| Formula | Space group | Case | Theory | Remark | Result | experiment |
|---|---|---|---|---|---|---|
| AcGaF6 | R-3m | at 4 GPa | hybrid DFT (HSE06) | - | V/N 12 Å³ per atom | - |
| Ge7Si3 | R3m | - | DFT (r2SCAN) | - | lattice parameter a 3.959 Å; c lattice constant 48.44 Å; density 4.491 g/cc; avg. NN distance rNN 2.407 Å; d_min(Ge–first shell) 2.404 Å; maximum first-shell Ge–neighbour separation r_max 2.458 Å | - |
| RbHS | Cmcm | +1% biaxial strain in the (001) plane | DFT-PBEsol | - | strain energy 0.339 meV per atom; average in-plane stress (tensile positive) 0.217 GPa | - |
| Na6B2AsP3 | R3 | - | hybrid DFT (HSE06) | - | calculated minimum direct band gap 2.673 eV | - |
| Cu2RhMg | P4/mmm | - | DFT-PBEsol | - | V/N 13 Å³ per atom | - |
| Nb2SrBa3O9 | P-3m1 | - | DFT (r2SCAN) | - | mean electronic dielectric constant ε∞ 4.226; directionally averaged long-wavelength refractive index 2.056; birefringence Δn (ne − no) -0.082 | - |
| hexagonal WSi2 | - | +1.6% uniaxial strain along [11-20] | N12 | without LO-TO splitting | highest Γ-point phonon frequency 417 1/cm | WSi2 (I4/mmm): highest zone-centre phonon = 450 cm⁻¹ (film, Raman scattering) |
| Zr2PdSb3 | P-4m2 | - | AM05 | - | V/N 22 Å³ per atom | - |